First-principles data

compound  symmetry  case  theory  volume per atom [Å³/atom]  experimental value
LiSnCl$_{3}$  R3c  -  r²SCAN+rVV10  24.3  -
MgHf$_{2}$N$_{3}$  C2/m  -  r2SCAN  11.2  -
Rb2Hg3Te4  Pbcn  -  r²SCAN+rVV10  35.6  -
HgZn$_{3}$S$_{4}$  Pmn2$_{1}$  -  r2SCAN  21.0  -
Sr2ScRuO6  C2/m  -  r²SCAN+rVV10  12.5  -
MnReF$_{6}$  R-3  -  r²SCAN+rVV10  13.1  -
C15 TaV2  Fd-3m  -  LDA  14.2  volume 15.29 Å³/atom (diffraction)
Ag$_{2}$CdSiTe$_{2}$S$_{2}$  C2  -  r²SCAN+rVV10  25.9  -
Sc$_{2}$Co$_{12}$P$_{7}$  P-6  -  r2SCAN  11.3  -
KInTe2  I4/mcm  -  r²SCAN+rVV10  34.0  volume 33.53 Å³/atom (diffraction)
KCdSb  P4/nmm  -  r²SCAN+rVV10  31.4  -
Ta$_{3}$V$_{6}$C$_{6}$O  P-31m  treated as non-magnetic  r2SCAN  10.6  -
CeZnGe  P6$_{3}$/mmc  -  r2SCAN  22.3  -
InGa$_{7}$Nb$_{8}$O$_{32}$  Cm  -  r²SCANh  12.6  -
Pd$_{13}$S$_{2}$  P-1  -  r²SCAN+rVV10  15.1  -
Ag$_{16}$Ga$_{7}$Al$_{8}$SbS$_{32}$  P1  treated as non-magnetic  r²SCANh  21.6  -